Computed values

r2SCAN+D3(BJ) run on c-boron phosphide, (110)-oriented surface, 20.8-Å-thick slab finished: ionization potential = 5.7 eV
DFT (PBEsol) run on Ge3 Si1 (No. 160), (112̄0)-oriented surface, hydrogen-terminated film, 6.0 Å thick finished: ionization potential = 4.6 eV
optB86b-vdW run on Hf1 S4 Zr1 (No. 12), sheet, 1-layer finished: ionization potential = 6.5 eV
MS2 run on gallium(II) sulfide (No. 186), sheet, 3-layer stack finished: ionization potential = 6.0 eV [experiment: GaS (P63/mmc): ionisation energy 6.5 eV (ultraviolet photoemission in ultrahigh vacuum)]
PBE+D3(BJ) run on As1 Ga1 In1 Sb1 (No. 160), (112̄0)-oriented surface, 8.6-Å-thick slab finished: ionization potential = 4.7 eV
DFT (PBE) run on scheelite-type hafnium germanate, (101)-oriented surface, 8.8-Å-thick slab finished: ionization potential = 6.2 eV
DFT (PBE) run on Mg5 S3 Se2 (No. 160), (112̄0)-oriented surface, 8.2-Å-thick slab finished: ionization potential = 6.3 eV
AM05 run on disilicon dinitride oxide, (110) film, thickness ~14 Å, Sb replacing the outermost N atoms finished: ionization potential = 4.9 eV